| Formula | Space group | Case | Functional | Remark | Result |
|---|---|---|---|---|---|
| Sc6Hf2N7 | P4332 | - | r2SCAN | - | bulk modulus 199 GPa |
| Mg2ZnAs2 | P42mc, #105 | - | r²SCANh | - | formation energy -0.60 eV atom⁻¹ |
| AgAlP2S6(0001) surface | P-31c, #163 | - | r²SCAN+rVV10 | - | specific surface energy 0.14 J m-2 |
| Li2Ni2Ga2Si(0001) surface | R-3m, #166 | spin polarisation off | PBEsol | - | specific surface energy 0.70 J m-2 |
| Cd5Mn2O8 | Immm | - | r²SCAN+U | - | shear modulus of elasticity 52 GPa; elastic modulus (E) 139 GPa |
| NiPd3Hg4(100) surface | P4/mmm, #123 | sites: 1 | RPA, on RPBE's structures | - | hydrogen adsorption energy in the random phase approximation 0.03 eV; oxygen adsorption energy in the random phase approximation 1.76 eV; hydrogen adsorption energy minus oxygen adsorption energy within the random-phase approximation (RPA) -1.73 eV |
| MgZnSiO4 | Pnma, #62 | - | a hybrid's calculation of manganese's light (HSE06 ΔSCF on r²SCAN+U's structure, scaled to measurement) | - | photon energy of Mn(II) emission 1.93 eV |
| Nb3C2O2 | P-3m1, #164 | - | r2SCAN | the magnetic order is undecided | magnetization M 0.09 μB/atom |
| ordered Mg0.3Zn0.7F2 | Cmmm, #65 | - | r2SCAN | - | mass per unit volume 4.45 g/cm³; formation energy with respect to competing phases 1 meV atom⁻¹; atomization energy per atom 4.06 eV atom⁻¹ |
| Rb2YHfO3N | Cmce, #64 | - | HSE06 | - | calculated minimum direct band gap 3.64 eV |
| Ta2NbRe2(103) surface | I4/mmm, #139 | - | r2SCAN | - | specific surface energy 3.44 J m-2 |
| LaCoGe2 | Cmcm | - | r2SCAN | - | formation energy -0.66 eV atom⁻¹ |